First-principles data

Compound	Symmetry	Case	Theory	Remark	Result	experimental value
Ag2GaAlS4	I-4	-	GGA-PBE	-	enthalpy of formation -0.64 eV atom⁻¹	-
LiBiV4O12	#2	under an applied pressure of 7.5 GPa	CHGNet 0.3.0+D3(BJ) (machine-learned potential)	-	volume 10.8 Å³ per atom	-
Li18Pb5Si3	#156	-	PET-OMat-S (machine-learned potential)	-	volume 18.2 Å³ per atom	-
BaAl2PbO6	#123	-	RPBE	-	density of states N(E) averaged over approximately E_F ± 0.2 eV 0.502 states/eV per atom	-
HfTiSi4	#38	-	GGA-PBEsol	-	lattice constant a 3.597 Å; cell parameter along the b axis 3.583 Å; c-axis lattice parameter 13.90 Å; crystallographic density D_x 6.281 g/cm³; average nearest-neighbor distance 2.520 Å; minimum distance from Hf to its nearest neighbors 2.653 Å	-
In2AlSb3	Imm2	-	PBE+D3	-	volume 33.7 Å³ per atom	-
tetragonal ZnF2	-	-	revPBE	-	volume 12.6 Å³ per atom	volume = 11.56 Å³/atom (diffraction)
Be5ZnO6	Cm	-	SevenNet-0+D3(BJ) (machine-learned potential)	-	enthalpy of formation -2.52 eV atom⁻¹	-
face-centered cubic Al	-	-	PBE+D3(BJ)	doubtful	average Fermi velocity 14.14 10⁵ m/s	-
Ba2ZrSnO6	#123	+2.4% (110) biaxial strain	rigid-ion Morse (force field)	-	E_strained − E_unstrained 16.59 meV atom⁻¹; average in-plane stress (tensile positive) 7.275 GPa	-
Hf3Zr2C5	C2/m	-	PET-OMat-S (machine-learned potential)	-	B_0 230 GPa	-
ZrV2HfSi4	#25	under an applied pressure of 4 GPa	GGA-PBE	-	volume 15.4 Å³ per atom	-
HfW2Ge3Si3	#107	in the unit cell of VW2Ge3Si3	MS2	-	density of states N(E) averaged over approximately E_F ± 0.2 eV 0.192 states/eV per atom	-
PbGeSi14	#111	-1% (100) biaxial strain	GGA-PBEsol	-	c-axis lattice parameter 10.95 Å; crystallographic density D_x 3.345 g/cm³; average nearest-neighbor distance 2.369 Å; minimum distance from Ge to its nearest neighbors 2.375 Å; first-shell Ge bond distance (max.) 2.375 Å; lattice strain Δd/d_0 of the (100) planes 0.870 %	-
Hf2SnO6	#164	under an applied pressure of 2.5 GPa	PET-MAD-S 1.6+D3(BJ) (machine-learned potential)	without LO-TO splitting	highest phonon wavenumber at q = 0 (without LO–TO splitting) 606 cm^-1	-
CoRu3Si4	#6	under an applied pressure of 6 GPa	GGA-PBE	-	first-shell Si bond distance (max.) 2.919 Å; volumetric change -2.682 %	-
Ta2NbN3	#187	-	LAK	-	density of states N(E) averaged over approximately E_F ± 0.2 eV 0.030 states/eV per atom	-
LiBeP	#129	+1.5% (001) biaxial strain	GGA-PBE	-	lattice constant a 3.659 Å; c-axis lattice parameter 5.956 Å; crystallographic density D_x 1.954 g/cm³; average nearest-neighbor distance 2.351 Å; minimum distance from P to its nearest neighbors 2.242 Å; first-shell P bond distance (max.) 2.242 Å	unstrained LiBeP (anti-PbFCl type, P4/nmm): density = 1.98 g/cm³; unstrained LiBeP (P4/nmm): a = 3.617, c = 6.032 Å
InAlPSb	#25	-1.5% (010) biaxial strain	GGA-PBE	-	volume 27.3 Å³ per atom	-
Mg2TiSiO6	#146	uniaxially strained by +1.2% along [11-20]	GGA-PBEsol	-	c-axis lattice parameter 13.05 Å; crystallographic density D_x 3.921 g/cm³; average nearest-neighbor distance 1.857 Å; minimum distance from Si to its nearest neighbors 1.752 Å; first-shell Si bond distance (max.) 1.895 Å; mean lateral strain ε_lat -0.316 %	-
SnHfSi2O8	#44	in the unit cell of SnGeSi2O8	GGA-PBEsol	-	calculated E_g (direct) 3.570 eV	-
CdMnTe2	#65	(100) in-plane biaxial strain of +2%, no out-of-plane cell relaxation	GGA-PBEsol	-	maximum local spin moment 4.457 μB	-
Sn2ZrTiO6	#123	-	GGA-PBEsol	-	volume 13.0 Å³ per atom	-
NiFe	#69	-	GGA-PBEsol	-	net magnetization 1.57 μB per atom	NiFe (alloy, Fm-3m): saturation moment per atom = 1.64 μB (magnetic induction)
CdMgSe2	Cm	on the lattice of CdMnSe2	LDA	-	directionally averaged hole effective mass (harmonic mean) 0.321 m_e	-
ZrSiC2	#160	-	PET-MAD-S 1.6 (machine-learned potential)	-	lowest q = 0 optical phonon frequency ν_opt (minus sign if imaginary) 159.1 cm^-1	-
NaInGeF6	#216	-	r²SCAN	-	directionally averaged hole effective mass (harmonic mean) 1.562 m_e	-
cubic CaTiO3	-	-	GGA-PBE	-	effective mass of electrons 0.56 m_e	-
ZnGeN2	#160	-	PET-MAD-S 1.6 (machine-learned potential)	without LO-TO splitting	highest phonon wavenumber at q = 0 (without LO–TO splitting) 801 cm^-1	ZnGeN2 (Pna21): highest zone-centre phonon = 785.9 cm⁻¹ (single crystal, polarized micro-Raman)
Gd3PtAu6B2	#166	-	PBE+U	-	enthalpy of formation -0.29 eV atom⁻¹	-
KSr2AsCl2	#187	-	PET-MAD-S 1.6 (machine-learned potential)	-	lowest q = 0 optical phonon frequency ν_opt (minus sign if imaginary) 53.29 cm^-1	-
Ti4ZrN5	#166	under an applied pressure of 6 GPa	GGA-PBEsol	-	lattice constant a 3.005 Å; c-axis lattice parameter 36.86 Å; crystallographic density D_x 6.095 g/cm³; average nearest-neighbor distance 2.111 Å; average nearest-neighbor distance at the 6-coordinate Ti site 2.102 Å	-